Within HSE06+D3(BJ), SO₂ (sulfur dioxide) (space group P2₁2₁2₁, No. 19) (4 GPa) is found to have a volume of 14 Å³ per atom. In experiments on SO2 (Aea2) at ambient pressure, the volume is 18.45 Å³/atom (143 K, diffraction).